Calculated properties

compound & symmetry & system & method & result & lab value \\
\hline
B3Si & Imma & Rh substituting for Si (site 1 of 2), 1 in 8 & HISS & calculated widest gap near the Fermi level 1.160 eV; calculated gap between filled and empty levels 1.160 eV; net spin moment of the cell 1 μB; largest spin moment on one atom 0.477 μB & undoped B3Si (Imma): band gap 2.0 eV (diffuse reflectance) \\
Mg3S4Zn & P-43m, no. 215 & substitutional Cl impurity at the S site, 1/16 substitution & r2SCAN & calculated widest gap near the Fermi level 3.422 eV; calculated gap between filled and empty levels 0.000 eV & - \\
cadmium iodide (CdI2) & P-3m1, no. 164 & substitutional Se impurity at the I site (site 2 of 5), 1/30 substitution & HISS & calculated widest gap near the Fermi level 1.835 eV; calculated gap between filled and empty levels 1.466 eV; net spin moment of the cell 1 μB; largest spin moment on one atom 0.625 μB & undoped CdI2 (phase not stated): band gap 3.48 eV \\
RuOsTe4 & P2/m & Bi substituting for Os, 1 in 4 & HSE06 & calculated widest gap near the Fermi level 0.386 eV; calculated gap between filled and empty levels 0.000 eV & - \\
CdI2-type silicon disulfide & P-3m1, no. 164 & substitutional Sn impurity at the S site, 1/48 substitution & AK13 & calculated widest gap near the Fermi level 1.430 eV; calculated gap between filled and empty levels 0.000 eV & - \\
Sn2ZnO3 & Pmn21 & neutral Zn vacancy, 24-atom cell & HSE06 & calculated widest gap near the Fermi level 0.336 eV; calculated gap between filled and empty levels 0.000 eV & - \\
Mg3ZnSn2O8 & Imm2 & neutral Zn-on-Mg antisite (4-fold site), 28-atom cell & HSE06 & calculated widest gap near the Fermi level 4.103 eV; calculated gap between filled and empty levels 4.103 eV & - \\
silver dichromate (Ag2Cr2O7) & C2/m, no. 12 & substitutional vanadium impurity at the Cr site, 1/6 substitution & HSE06 & calculated widest gap near the Fermi level 1.151 eV; calculated gap between filled and empty levels 0.260 eV; net spin moment of the cell 1 μB; largest spin moment on one atom 0.230 μB & - \\